Q: What does r2SCAN-L give for La2AgSn (space group Fm-3m)?
A: The formation energy from the elements is -0.57 eV/atom.

Q: What does PBEsol+DMFT give for ilmenite sodium metaniobate?
A: The largest long-lived d-shell local moment in the paramagnetic state is 0.066 Bohr magnetons and the maximum equal-time d-shell moment is 1.363 Bohr magnetons.

Task: estimate the r2SCAN result for ScPdCuGe2 (space group I-4m2) (-1.2% biaxial strain in the (001) plane) (remark: without LO-TO splitting).
Answer: maximum zone-center phonon frequency (no LO-TO splitting) 304 cm-1

Q: What does HSE06 give for Ti2Ru3AgAl2 (space group P4/mmm, No. 123)?
A: The volume per atom is 14.4 Å³ per atom.

Q: What does BEEF-vdW give for Ba2RuRhGe2 (space group P-4m2, No. 115) (remark: without LO-TO splitting)?
A: The maximum zone-center phonon frequency (no LO-TO splitting) is 235 cm-1.

Q: What does HSE12s give for SnGe3C2 (space group Cm)?
A: The calculated band gap Eg is 0.00 eV.

Q: What does PBEsol give for BiNbO4 (bismuth orthoniobate) (space group C2/c, No. 15) ((001) in-plane biaxial strain of +2%)?
A: The lowest ω_opt(Γ) (< 0 if imaginary) is 64.69 cm-1.

Q: What does HSE06 give for Au2SnIn (space group Fm-3m, No. 225) (remark: doubtful: it includes the strain energy of another functional's geometry)?
A: The formation energy from the elements is 0.01 eV/atom.

Task: estimate the PET-OMat-S (machine-learned potential) result for MnCr2Se4 (space group P-1) (-2% biaxial strain in the (001) plane) (remark: doubtful).
Answer: maximum phonon frequency at Γ (simulation cell) 267.1 cm-1, total energy per atom referenced to zero strain 5.398 meV per atom and average in-plane normal stress (+ tensile, − compressive) -2.141 GPa

Q: What does PBEsol give for Hf2Au2CuZnAl2 (space group P-4m2, No. 115)?
A: The C33 is 172.1 GPa, the C44 is 40.22 GPa, the Poisson's ratio (Hill) is 0.399, the polycrystalline longitudinal sound velocity is 3.975 km/s, the S-wave velocity of the polycrystalline material is 1.628 km/s and the Debye temperature derived from elastic moduli is 215.7 K.

Q: What does OFR2 give for Cu3VSe3Te (space group R3m, No. 160)?
A: The formation energy from the elements is -0.45 eV/atom.

Task: estimate the DD-r2SCANH+SOC result for Zn4S3Se (space group P-4m2, No. 115) (pressure: 8 GPa).
Answer: calculated band gap Eg 3.86 eV

Task: estimate the r2SCAN result for Al3InSe4 (space group Pm-3m, No. 221) (+1.6% axial strain in the [110] direction) (remark: without LO-TO splitting).
Answer: maximum zone-center phonon frequency (no LO-TO splitting) 185 cm-1

Q: What does HSE06 give for LaCaNiCu (space group Amm2, No. 38)?
A: The electronic DOS in a window of about ±0.2 eV centered on the Fermi energy is 0.599 states/eV per atom.

Task: estimate the rVV10 result for TlGaSSe (space group C2/m) (+1.5% uniaxial strain along [100]).
Answer: volume per atom 25.7 Å³ per atom

Task: estimate the PET-OMAD-S (machine-learned potential) result for CsZnInBr6 (space group P312).
Answer: volume per atom 36.2 Å³ per atom

Task: estimate the PET-OMat-S (machine-learned potential) result for Ba3Lu4O9 (space group R3, No. 146) (-0.75% axial strain in the [1-100] direction).
Answer: total energy per atom referenced to zero strain 0.484 meV per atom and tension-positive uniaxial stress -1.283 GPa

Q: What does r2SCAN-L give for CaLaAu2As2 (space group P-3m1, No. 164)?
A: The volume per atom is 23.4 Å³ per atom.

Task: estimate the HSE03 result for VRh (space group Pmma, No. 51).
Answer: electronic DOS in a window of about ±0.2 eV centered on the Fermi energy 0.895 states/eV per atom and average Fermi velocity 3.770 10⁵ m/s

Q: What does MACE-MPA-0 (machine-learned potential) give for MgRuGa (space group Pmmm, No. 47) (remark: without LO-TO splitting)?
A: The maximum zone-center phonon frequency (no LO-TO splitting) is 271 cm-1.

Q: What does r2SCAN+rVV10 give for Ta2CN (space group Amm2, No. 38)?
A: The formation energy from the elements is -0.88 eV/atom.

Task: estimate the SCAN+rVV10 result for vanadium aluminium carbide MAX phase (space group P6_3/mmc, No. 194) (+1.5% axial strain in the [1-100] direction).
Answer: volume per atom 11.8 Å³ per atom

Q: What does PBEsol give for HfTa3CN3 (space group Pm-3m)?
A: The lowest ω_opt(Γ) (< 0 if imaginary) is 106.0 cm-1.

Task: estimate the PET-OMat-S+D3(BJ) (machine-learned potential) result for K2AgSb (space group Cmcm, No. 63).
Answer: volume per atom 32.9 Å³ per atom
Measurements on K2AgSb (C2221) find a volume of 33.97 Å³/atom (diffraction).

Q: What does r2SCAN+rVV10 give for Pb2In2STe4 (space group R3m, No. 160) (using the Pb2Bi2STe4 cell parameters) (remark: without LO-TO splitting)?
A: The maximum zone-center phonon frequency (no LO-TO splitting) is 198 cm-1.

Task: estimate the HSE06 result for Ba2CN2BrCl (space group Cm, No. 8).
Answer: volume per atom 26.1 Å³ per atom

Task: estimate the PET-OMat-S (machine-learned potential) result for In3GaSb4 (space group P-4m2, No. 115).
Answer: C44 25.95 GPa, Poisson's ratio (Hill) 0.289, theoretical Vickers hardness (Hv, empirical model) 2.843 GPa, polycrystalline longitudinal sound velocity 3.440 km/s, S-wave velocity of the polycrystalline material 1.874 km/s and Debye temperature derived from elastic moduli 190.5 K

Q: What does r2SCAN give for In2Ga3AlP6 (space group P-4m2)?
A: The hole effective mass (harmonic mean over directions) is 0.249 m_e.

Task: estimate the HSE06 result for Cu2CoSiS4 (space group Pc, No. 7) (remark: not the ground state).
Answer: average of the 4 shortest interatomic distances from the Co site 2.323 angstrom

Q: What does r2SCAN give for Mg3PCl3 (space group Pm-3m, No. 221)?
A: The volume per atom is 20.1 Å³ per atom.

Q: What does HSE06 give for Ba3NiO4 (space group R-3c, No. 167) (remark: without LO-TO splitting)?
A: The maximum zone-center phonon frequency (no LO-TO splitting) is 592 cm-1.

Q: What does PBEsol give for Cd4Hg4S7Se (space group P3m1, No. 156) (remark: without LO-TO splitting)?
A: The maximum zone-center phonon frequency (no LO-TO splitting) is 288 cm-1.